1. MnPd7 in Cmmm: optPBE-vdW magnetic moment 0.60 μB per atom
2. MnFeCoNi in R3m, under biaxial strain of +4.5% in the (0001) plane, other dimensions fixed: r²SCAN density of states within about 0.2 eV of the Fermi level 0.711 states/eV per atom, mean Fermi velocity 3.155 10⁵ m/s, spin polarisation near the Fermi level -55.75 %, largest spin moment on one atom 3.362 μB
3. TiSnPtSe6 in P312: r²SCAN+rVV10 formation energy -0.66 eV per atom
4. Ni₅CoCu₄Bi₂ in Cm: PBEsol density 10.82 g/cm³, mean distance to the nearest neighbour 2.457 Å, lattice constant a 13.46 Å, lattice constant b 3.746 Å, lattice constant c 7.176 Å, β of the conventional cell 119.6 °
5. IrGe in F4̄3m: LDA formation energy 0.28 eV per atom; vs measured: IrGe (Pnma): formation enthalpy = -66.2 kJ/mol, or -0.343 eV per atom (by direct synthesis calorimetry)
6. MnRu₄Pb₃ in I4/mmm: HSE06 calculated band gap 0.00 eV
7. Ti2WS2Se4 in P3m1: LDA (remark: doubtful: it includes the strain energy of another functional's geometry) formation energy -0.96 eV per atom
8. Hf2IrAl5 in C2/m: r²SCAN+D3(BJ)-ATM density of states within about 0.2 eV of the Fermi level 0.396 states/eV per atom
9. MoCr₃Al₂C₂ in P3m1: HSEsol+SOC density of states within about 0.2 eV of the Fermi level 0.330 states/eV per atom
10. Ta₂Ir₅Co in Amm2, (001)-plane biaxial strain: +0.5%: r²SCAN lattice constant a 4.439 Å, lattice constant b 5.538 Å, lattice constant c 9.472 Å, density 19.71 g/cm³, mean distance to the nearest neighbour 2.690 Å, shortest distance from Co to its first shell of neighbours 2.685 Å
11. Ca₂TaN₃ in C2/m: r²SCAN hole mass (harmonic mean over directions) 0.548 m_e
12. Y₂ScInN₄ in Cmmm: r²SCAN transverse speed of sound in a polycrystal 4.428 km/s, elastic Debye temperature 613.6 K
13. Fe2Co5Ni in I4/mmm: r²SCAN volume 11.0 Å³ per atom
14. Ti₄N₃ in I4/mmm: r²SCAN formation energy -1.76 eV per atom
15. WNbPt₂ in Cmmm, in the unit cell of WMoPt₂: rSCAN density of states within about 0.2 eV of the Fermi level 0.697 states/eV per atom, mean Fermi velocity 4.573 10⁵ m/s
16. C2Cl16Si6 in P-1: HSE06+D3(BJ) volume 24.2 Å³ per atom
17. MgGa₂SnN₄ in Pmm2, -2.4% axial strain in the [010] direction: r²SCAN volume 12.5 Å³ per atom
18. FeB₄ in Pnnm, (001)-plane biaxial strain: +1.5%: PET-OMat-S (machine-learned potential) volume 7.3 Å³ per atom; vs measured: unstrained FeB4 (Pnnm): volume = 7.28 Å³/atom (diffraction)
19. Na₂MgZrSeS₃ in C2/m, C2/m ordering, 50% unlike pairs: HSE06 volume 20.9 Å³ per atom
20. HfVPt2Se8 in P2/m, spins alternating (001) planes: HSE06+D3(BJ) density of states within about 0.4 eV of the Fermi level 0.250 states/eV per atom, largest spin moment on one atom 1.789 μB
21. Ag₈Ge in I4/mmm: GFN1-xTB (tight binding) volume 18.6 Å³ per atom
22. Sc2TaN3O in Immm: HSE06 calculated band gap 1.02 eV
23. LuAlB₂O₆ in R3̄, (0001)-plane biaxial strain: +1.6%: HSE06+BSE (remark: doubtful) binding energy of the lowest direct exciton 2.349 eV, energy of the lowest bright exciton 5.581 eV, onset of strong absorption (10 per μm) 6.135 eV, reflectance at 589 nm 9.316 %, refractive index at 589 nm 1.879
24. alpha-AgGaO2 in R-3m: HSE06 calculated band gap 2.04 eV; vs measured: band gap = 2.38 eV (α, delafossite)
25. AuGaO₂ in P6₃/mmc: PBEsol+D3(BJ) calculated band gap 0.00 eV
26. Mg₃Zn₃Se₂Te₄ in P3m1: LDA (remark: doubtful: it includes the strain energy of another functional's geometry) formation energy -0.66 eV per atom
27. CuAl in Pm3̄m, in the unit cell of NiAl: PBEsol density of states within about 0.2 eV of the Fermi level 0.272 states/eV per atom, mean Fermi velocity 8.740 10⁵ m/s, elastic constant C11 191.9 GPa, elastic constant C12 198.9 GPa, elastic constant C44 93.12 GPa
28. Pb₆SnSTe₆ in R3m: PET-OMAD-S (machine-learned potential) formation energy -0.38 eV per atom
29. PtPd2Zn6 in C2/m, -2.25% biaxial strain in the (001) plane: vdW-DF-C09 density of states within about 0.2 eV of the Fermi level 0.259 states/eV per atom
30. PdPt3Ga8 in Pm-3m: PBEsol (remark: doubtful) density of states within about 0.4 eV of the Fermi level 0.368 states/eV per atom
31. Mn3Co2Pt3Ni4 in P2/m, +2.25% shear strain between [100] and [010]: vdW-DF2 magnetic moment 1.32 μB per atom
32. Al8As7Sb in R3: PBEsol formation energy -0.26 eV per atom